Simulation summary

* trigonal Ti2NbO6 (titanium niobium oxide) [P-31m, No. 162], compare: mixture: PBEsol against the same mixture relaxed again formation energy with respect to competing phases (PBEsol) 49 meV per atom
* orthorhombic CoPd2Te2 (cobalt palladium telluride) [Ibam, No. 72], (010) facet: DFT (r2SCAN) ΔE_H* (r2SCAN) 0.31 eV, E_ads of OOH (r2SCAN) 4.447 eV, r²SCAN adsorption energy difference ΔE_H − ΔE_OOH -4.13 eV
* rock-salt InSe [Fm-3m, No. 225]: r²SCAN+rVV10 E_form -0.56 eV per atom; vs lab value: InSe (phase not stated): formation enthalpy = -118 kJ/mol (powder, 298.15 K, uncertainty 13 kJ/mol, auxiliary data not documented, oxygen combustion calorimetry)
* tetragonal LaZr4N4 (lanthanum zirconium nitride) [I4/m, No. 87]: DFT (r2SCAN) mass density 7.03 g/cm³, energy above the lowest-energy combination of other phases 123 meV per atom, E_coh 6.71 eV per atom, density of states at the Fermi energy 0.41 per eV per atom
* Mn4Co5Ga [P4/mmm]: r²SCAN+rVV10 net magnetization 0.00 Bohr magnetons per atom
* Pb2WO5 [C2/m]: r²SCAN+U electronic dielectric constant 4.20, frequency of the lowest Γ-point optical mode 31 cm⁻¹, highest Γ-point phonon frequency including LO–TO splitting 946 cm⁻¹
* orthorhombic intermetallic Ba3Pt [Cmmm, No. 65]: r²SCAN+rVV10 atomic volume 50.1 Å³ per atom
* orthorhombic BaPt5Si2 (barium platinum silicide) [Immm, No. 71], (103) facet: DFT (r2SCAN) E_surf 0.98 J/m^2
* monoclinic Sr2NiTeO6 [P2_1/c, No. 14]: r²SCAN+U maximum local magnetic moment 1.72 μ_B, μ_0M 0.00 T, magnetic energy difference ΔE = E_other − E_FM (lowest-energy other order) -18 meV per magnetic atom
* niningerite (MgS): DFT (PBEsol) atomic volume 17.4 Å³ per atom; vs lab value: volume = 17.61 Å³/atom (diffraction)
* orthorhombic CaRu2GeN [Cmcm, No. 63]: DFT (r2SCAN) atomic volume 15.4 Å³ per atom
* orthorhombic ScCoB4 (scandium cobalt boride) [Pbam, No. 55]: DFT (r2SCAN) mass density 4.76 g/cm³, energy above the lowest-energy combination of other phases -39 meV per atom, E_coh 6.24 eV per atom, density of states at the Fermi energy 0.31 per eV per atom
* BaAl2Ge2 [Pnma], (001) surface: DFT (r2SCAN) (remark: on (001), N next to Al, H to Ge) r2SCAN activation energy for dissociation of adsorbed NH3 0.84 eV, r2SCAN activation energy for NH3 dissociation from the gas phase 0.16 eV, energy of the NH3 dissociation transition state with the r2SCAN functional 0.161 eV
* orthorhombic Pb2MgO5 (lead magnesium oxide) [Cmcm, No. 63], Sn-on-Pb substitution: the study of a defect (r²SCAN, against HSE06's band edges, with one trapped carrier's self-interaction removed) defect formation energy E_f (E_F at midgap, most favorable chemical potentials) 0.18 eV, formation energy of the defect on its preferred site (Fermi level at midgap, most favourable chemical potentials) 0.18 eV
* monoclinic Zn3(AsO4)2 [P2_1/c, No. 14]: DFT (r2SCAN) E_form -1.51 eV per atom
* rhombohedral Sb3Te2 [R-3m, No. 166]: DFT (r2SCAN) atomic volume 32.1 Å³ per atom
* cubic ordered Mg0.25Cd0.75Te [P-43m, No. 215], Li in an interstitial position: r²SCAN+rVV10 interstitial lithium binding energy -0.16 eV, intercalation voltage for one added Li atom -0.16 V, V(host + one Li atom) − V(host) 21.4 Å^3, change in the cell's net magnetic moment due to a single lithium interstitial 0.00 μ_B
* Ba24Sn7RuO40 [C2], (100) surface: DFT (r2SCAN) E_surf 0.74 J/m^2
* monoclinic Ag2PbHgTe2Se2 [C2, No. 5]: HSE06+D3 calculated band gap E_g 0.14 eV
* hexagonal K2Ni12As7 (potassium nickel arsenide) [P-6, No. 174]: DFT (r2SCAN) bulk modulus K 123 GPa
* tetragonal intermetallic RuPt8 [I4/mmm, No. 139]: DFT (r2SCAN) E_form -0.01 eV per atom
* cubic intermetallic TiPtZn2 [F-43m, No. 216], neutral vacancy on the Zn sublattice: DFT (r2SCAN) vacancy-induced Δμ_tot 0.00 μ_B
* Hf2CN [R-3m]: DFT (PBEsol) E_form -1.50 eV per atom
* orthorhombic K2SnP2 (potassium tin phosphide) [Ibam, No. 72], F in an interstitial position: the study of a defect in DD-RSH-CAM (with r²SCAN+rVV10's lattice and size correction) donor level below the CBM (DD-RSH-CAM) 1.73 eV, acceptor charge transition level (CTL) of the defect above E_V in DD-RSH-CAM 1.00 eV, distance of the deepest charge transition level from the closer band edge, calculated with DD-RSH-CAM 1.00 eV
* TiCoSi [Pnma]: DFT (r2SCAN) current spin polarisation (positive for majority spin) -12 %, ħω_p (minimum over directions) 1.58 eV, largest principal plasma frequency 1.68 eV, ρλ product 33.4 10⁻¹⁶ Ω m², minimum ρλ over the transport axes 31.6 10⁻¹⁶ Ω m², (ρλ)_max (worst axis) 37.2 10⁻¹⁶ Ω m²
* orthorhombic NbMnP (niobium manganese phosphide) [Pnma, No. 62], (101) facet: DFT (r2SCAN) E_surf 2.35 J/m^2
* ZrAu [P4/mmm]: r²SCAN+rVV10 atomic volume 19.4 Å³ per atom
* orthorhombic HoTeI [Pmmn, No. 59]: r²SCAN+rVV10 E_form -1.63 eV per atom
* triclinic Ba3Ge2B6O16 [P-1, No. 2]: DFT (r2SCAN) reaction energy for O2 evolution 5.80 eV per molecule, mass of O2 liberated in step 1 per unit mass of starting material 7.3 %
* rhombohedral Na2ZrTeO6 [R-3, No. 148]: DFT (r2SCAN) calculated band gap E_g 3.52 eV
* tetragonal intermetallic LaCu4 [I-4m2, No. 119]: DFT (r2SCAN) atomic volume 16.6 Å³ per atom; vs lab value: volume = 16.92 Å³/atom (diffraction)
* Ag2BeSnTe4 [I-4], (110) surface: r²SCAN+rVV10 E_surf 0.53 J/m^2